Computed values

PBE predicts that wurtzite AlSb in P63mc, no. 186 ((10-10) biaxial strain, ε = +1%) (remark: without LO-TO splitting) has a maximum zone-center phonon frequency (no LO-TO splitting) of 305 cm^-1. As measured, unstrained AlSb (F-43m) has a highest zone-centre phonon of 319 cm⁻¹ (infrared reststrahlen reflectivity).
PET-OMat-S (machine-learned potential) gives a sheet of WS2 (+0.8% biaxial strain in its plane) an elastic strain energy of 1.922 meV/atom and an average in-plane stress σ2D (+ tensile, − compressive) of 1.296 N/m.
PBEsol predicts that NbLiCl6 in R-3, no. 148 (-0.8% [0001] uniaxial strain) has an atomic volume of 22.8 Å^3/atom.
PBEsol gives NbTaLi2O6 in R3, no. 146 (-1.5% [11-20] uniaxial strain) an elastic strain energy of 1.542 meV/atom and a uniaxial normal stress (compression negative) of -2.822 GPa.
PBE predicts that cubic PbZrO3 in Pm-3m has an atomic volume of 14.8 Å^3/atom. Experiment gives PbZrO3 (Pbam) a volume of 14.25 Å³/atom (300 K, diffraction).
LDA gives a 2D slab of GeSe (both in-plane lattice constants changed by -3%) a lowest zone-center optical phonon frequency (negative if imaginary) of 68.61 cm^-1.
PBEsol gives wurtzite GaN in P63mc, no. 186 a c33 of 381.5 GPa, a c44 of 91.48 GPa, a Hill-averaged Poisson ratio of 0.261, an empirically estimated Vickers hardness of 16.18 GPa, an aggregate compressional wave velocity VP of 7.365 km/s and a transverse acoustic velocity vT in polycrystalline form of 4.187 km/s. Experimentally, it has a C33 of 398 GPa (single crystal, 300 K), a C44 of 103 GPa (wurtzite), a Poisson's ratio of 0.23 (wurtzite), a microindentation hardness of 10.2 GPa (wurtzite), a longitudinal speed of sound of 8 km/s (wurtzite) and a transverse speed of sound of 4.444 km/s (single crystal, average of measured single-crystal elastic constants).
LAK gives TbH2 in Fm-3m, no. 225 ((111) biaxial strain, ε = -2.25%) (remark: not the ground state; doubtful: the cells may differ in a second way, such as a distortion that only some of them made, so their differences needn't come from the stated change) a D(E) averaged from about 0.2 eV below to about 0.2 eV above EF of 0.229 states/eV per atom.
PBEsol predicts that Ga2MnSiO6 in P-6m2, no. 187 has a volumetric mass density of 5.053 g cm⁻³, a ⟨dNN⟩ of 1.847 angstrom, an a-axis lattice constant of 3.157 angstrom, a length of lattice vector c of 12.12 angstrom and an average distance from the Si site to its 5 nearest neighbors of 1.777 angstrom.
LDA (VWN) predicts that AlScAs2 in P3m1, no. 156 (remark: doubtful) has a harmonic mean of the directional hole effective masses of 2.065 m0.
rev-vdW-DF2 gives Mo3VSe5Te3 in P3m1, no. 156 a volumetric mass density of 6.974 g cm⁻³, a ⟨dNN⟩ of 2.580 angstrom, an a-axis lattice constant of 3.395 angstrom, a length of lattice vector c of 26.63 angstrom and an average distance from the V site to its 6 nearest neighbors of 2.587 angstrom.
r2SCAN predicts that Ru5Hf2N7 in C2/m, no. 12 has an atomic volume of 10.2 Å^3/atom.
PBEsol gives TiHf2O6 in Immm, no. 71 (remark: without LO-TO splitting) a maximum zone-center phonon frequency (no LO-TO splitting) of 666 cm^-1.
PBE predicts that ordered In0.5Al0.5Sb in R3m, no. 160 has an a-axis lattice constant of 4.545 angstrom, a length of lattice vector c of 22.28 angstrom, a volumetric mass density of 4.815 g cm⁻³, a ⟨dNN⟩ of 2.740 angstrom, a minimum distance from In to its nearest neighbors of 2.823 angstrom and a first-shell In bond distance (max.) of 2.867 angstrom.
GFN1-xTB (tight binding) predicts that PbBi6Te10 in R-3m (-0.75% biaxial strain in the (0001) plane) has an elastic strain energy of 0.450 meV/atom and a direction-averaged in-plane stress σip (positive for tension) of -0.322 GPa.
PW91 gives LiAgH2 in R-3m a conduction-band effective mass of 0.15 m0.